C4HClN2S2 (P21/c), at 0.5 GPa by HSE06+D3(BJ) => average volume per atom 15.6 Å3/atom [observed: C4HClN2S2 (P21/c) at ambient pressure: volume = 16.40 Å³/atom (100 K, diffraction)]
cubic perovskite potassium tantalum oxide, biaxially strained by +2% in the (110) plane by HSE06 => average volume per atom 13.0 Å3/atom [observed: unstrained KTaO3 (Pm-3m): volume = 12.69 Å³/atom (298 K, diffraction)]
F₄SrZn (Cmcm) by r2SCAN => average volume per atom 14.1 Å3/atom [observed: F4SrZn (I41/a): volume = 14.42 Å³/atom (diffraction)]
OPb₃Sn (Pm-3m) by LAK => average volume per atom 27.9 Å3/atom
MoTe₆W₂ (P-6m2) by optPBE-vdW => average volume per atom 27.7 Å3/atom
CdO₆Sr₂U (Fm-3m) by r2SCAN+D3(BJ) => average volume per atom 15.4 Å3/atom
AlCuSSe (I2₁2₁2₁), biaxially strained by +3% in the (010) plane by SevenNet-l3i5 (machine-learned potential) => average volume per atom 20.8 Å3/atom
Cl₅Cs₂Tl (I4mm) by LDA => average volume per atom 32.0 Å3/atom [observed: Cl5Cs2Tl (Pnma): volume = 32.49 Å³/atom (diffraction)]
Ag₂AsF₅O (Imm2), biaxially strained by +2% in the (001) plane by MS-PBEl => average volume per atom 19.0 Å3/atom
CoFeRu₄Sc₆ (P4/mmm), +2% [100] uniaxial strain by PBEsol => average volume per atom 15.7 Å3/atom
CaCd₃O₄ (Cmmm), biaxially strained by +0.5% in the (001) plane by HSE06 => average volume per atom 13.4 Å3/atom
Co₃MoPt₃Ti (P-4m2), biaxially strained by -0.75% in the (001) plane by PET-OMat-S (machine-learned potential) => average volume per atom 13.7 Å3/atom
As₂Ga₇P₅ (I-4m2) by PBEsol => average volume per atom 20.8 Å3/atom
LuV2 (P6/mmm) by r2SCAN => average volume per atom 17.7 Å3/atom
Al₂B₆Sc (P6/mmm) by MACE-MPA-0 (machine-learned potential) => average volume per atom 8.8 Å3/atom
Sc6S2Se2Te5 (C2/m), at 1.5 GPa by HSE06+D3 => average volume per atom 26.0 Å3/atom
Ag₈Cu (C2/m) by PET-OMat-S (machine-learned potential) => average volume per atom 17.2 Å3/atom
La₂OsRhSi₄ (Amm2) by PBEsol => average volume per atom 18.7 Å3/atom
Hf₃In₂Ta₃ (I4mm) by HSE06 => average volume per atom 20.4 Å3/atom
Ni3Au2Ga (Cmmm) by PBEsol => average volume per atom 13.1 Å3/atom
CoIrNb₂Pd₈ (P-4m2) by PBEsol => average volume per atom 15.2 Å3/atom
GaPtS₈W₄ (F-43m) by PET-OMat-S (machine-learned potential) => average volume per atom 18.6 Å3/atom
Al₆TaW₂ (C222) by r2SCAN+rVV10 => average volume per atom 15.5 Å3/atom
GaAl4P2As3 (R3m) by r2SCAN => average volume per atom 21.9 Å3/atom